When Ruddlesden-Popper Ba2ZrO4 in No. 139 (+3% uniaxial strain parallel to [001]) is calculated with DFT (PBEsol), the volume is 16.8 Å³/atom. In experiments on unstrained Ba2ZrO4 (I4/mmm), the volume is 17.16 Å³/atom (diffraction). We ran PET-OMat-S (machine-learned potential) on TiNi3 in No. 11 and found that its volume is 11.7 Å³/atom. Experimentally, TiNi3 (P63/mmc) has a volume of 11.67 Å³/atom (diffraction). We ran DFT (PBEsol) on Na2LiTiCl6 in No. 164 and found that its volume is 24.4 Å³/atom. When V3Co in No. 223 (under biaxial strain of +1% in the (110) plane) is calculated with MEAM (force field), the volume is 13.1 Å³/atom. When Cu2ZnTiS4 in No. 31 is calculated with hybrid DFT (HSE06), the volume is 19.2 Å³/atom. We ran DFT (r2SCAN) on InSb2Se in No. 2 and found that its volume is 34.7 Å³/atom. We ran PET-MAD-S 1.6 (machine-learned potential) on K5H4F in No. 166 and found that its volume is 21.4 Å³/atom. We ran SevenNet-l3i5 (machine-learned potential) on Mn2FeGa in No. 123 and found that its volume is 12.8 Å³/atom. We ran SevenNet-0 (machine-learned potential) on Pb3ZrTi2O9 in No. 123 (at 3 GPa) and found that its volume is 13.2 Å³/atom. When Cs2NaNF6 in Fm-3m is calculated with r2SCAN+D4+SOC, the volume is 15.6 Å³/atom. When hcp tantalum is calculated with MACE-MPA-0 (machine-learned potential), the volume is 18.6 Å³/atom. Measurements on Ta (P-421m) find a volume of 18.44 Å³/atom (295 K, diffraction). When MoZrSe3Te in No. 6 is calculated with r2SCAN+rVV10, the volume is 23.9 Å³/atom. When CrP2Se6 in R3 (+1.5% biaxial strain in the (0001) plane) is calculated with r2SCAN+rVV10, the volume is 24.8 Å³/atom. We ran PET-MAD-S 1.6 (machine-learned potential) on Cu4SrCS in P-6m2 and found that its volume is 17.0 Å³/atom. When La12Sn3Al in P4/mmm is calculated with r2SCAN+SOC, the volume is 31.9 Å³/atom. When K2PbSnGeSe4 in No. 8 is calculated with DFT (r2SCAN), the volume is 29.7 Å³/atom.